Computed values

crystal, symmetry, case, method, remark, result, lab value
intermetallic TiMoCo6, P4/mmm, -, r²SCAN, -, DOS near EF (about ±0.2 eV) 0.682 states/eV per atom, -
LaPbS2F, P4/nmm, -, optPBE-vdW, -, heat of formation -2.0 eV/atom, -
wolframite-type nickel molybdate, P2/c, (001) in-plane biaxial strain of -2%, HSE06, not the ground state, maximum spin magnetic moment on a single atom 1.733 Bohr magnetons; E_strained − E_unstrained 7.662 meV per atom; mean in-plane stress σ∥ (positive = tensile) -5.950 GPa, "unstrained NiMoO4 (C2/m): ordered moment = 1.45 μB (for Ni, 1.5 K, neutron powder diffraction)"
PbGe2S2Se, Cmc2_1, -, GGA-PBEsol, -, CBM effective mass 0.18 m_e, -
LuNiSiN, P4/nmm, -, BEEF-vdW, doubtful: it includes the strain energy of another functional's geometry, heat of formation -1.0 eV/atom, -
CuSnF6, P-1, -1.5% uniaxial strain along [010], PBEsol+DMFT, -, maximum long-time d-shell magnetic moment in the paramagnetic phase 0.970 Bohr magnetons; largest unscreened (instantaneous) d-shell local moment 0.987 Bohr magnetons, -
intermetallic Mo2RhPt, P4/mmm, -, r²SCAN, -, heat of formation -0.3 eV/atom, -
barium metaniobate (BaNb2O6), C2/m, uniaxial strain ∥ [001]: -2.4%, GW (G₀W₀@r2SCAN), -, theoretical minimum direct band gap 5.543 eV, "unstrained BaNb2O6 (C2221): band gap = 3.84 eV (powder, diffuse reflectance)"
Sc2PBi, P6_3/mmc, -, r²SCAN, -, DOS near EF (about ±0.2 eV) 0.428 states/eV per atom, -
intermetallic Pt2PdSn, P4/mmm, -, GGA-PBEsol, -, heat of formation -0.5 eV/atom, -
platinum manganese (MnPt), Pmma, -, LDA, -, DOS near EF (about ±0.4 eV) 0.745 states/eV per atom; maximum spin magnetic moment on a single atom 3.056 Bohr magnetons, "MnPt (P4/mmm): ordered moment = 4.3 μB (powder, for Mn, 295 K, neutron diffraction)"
intermetallic SrYAu2Zn2, P-3m1, -, BEEF-vdW, -, heat of formation -0.6 eV/atom, -
ordered GaI0.5Br1.5, Cm, -, HSE06+D3(BJ), -, harmonic mean of the directional hole effective masses 0.890 m_e; VRH shear modulus G 7.14 GPa; Young's modulus (Voigt–Reuss–Hill average) 17.99 GPa; ω_max(Γ) of the simulation cell 317.7 cm^-1; enthalpy of mixing ΔH_mix from the C2/m end members GaI2 and GaBr2 7.964 meV per atom; VRH Poisson's ratio 0.260, -
intermetallic TaNi6Tl, P4/mmm, -, r²SCAN, -, heat of formation -0.1 eV/atom, -
SrCu2O2 (strontium copper oxide), I4_1/amd, uniaxial strain ∥ [001]: +2%, HSE03, -, theoretical minimum direct band gap 2.940 eV, "SrCu2O2 (I41/amd): optical gap = 3.34 eV (at an unstated temperature, by spectroscopic ellipsometry, on a polycrystal)"
PbAg2Se2, P-3m1, -, PET-MAD-S 1.6 (machine-learned potential), without LO-TO splitting, maximum zone-center phonon frequency (no LO-TO splitting) 154 cm^-1, -
intermetallic NbAl5, Cm, -, LDA, doubtful: it includes the strain energy of another functional's geometry, heat of formation -0.1 eV/atom, -
Ga3In4P3As4, R3m, uniaxial strain ∥ [0001]: +1.5%, r²SCAN, -, lattice parameter along the a axis 4.110 angstrom; c-axis lattice parameter 72.02 angstrom; density ρ 5.018 g/cc; mean nearest-neighbour distance 2.492 angstrom; minimum distance from As to its nearest neighbors 2.463 angstrom; maximum first-shell bond length around arsenic 2.668 angstrom, -
NbWS4 (niobium tungsten sulfide), Amm2, -, r2SCAN+D3(BJ), -, theoretical electronic band gap 0.0 eV, -
CaCuC2 (calcium copper carbide), Amm2, -, rev-vdW-DF2, doubtful: it includes the strain energy of another functional's geometry, heat of formation 0.0 eV/atom, -
intermetallic CuAgIn4, P4/mmm, -, WC, -, theoretical electronic band gap 0.0 eV, -
intermetallic LaLuScMg3, I4/mmm, -, r²SCAN, without LO-TO splitting, maximum zone-center phonon frequency (no LO-TO splitting) 239 cm^-1, -
PbZn3Se4 (lead zinc selenide), P-43m, in the unit cell of PbZn3S4, r²SCAN, -, theoretical electronic band gap 0.5 eV, -
Hf4ZnSnN2 (hafnium zinc tin nitride), P-6m2, -, vdW-DF3-opt2, -, DOS near EF (about ±0.2 eV) 0.337 states/eV per atom, -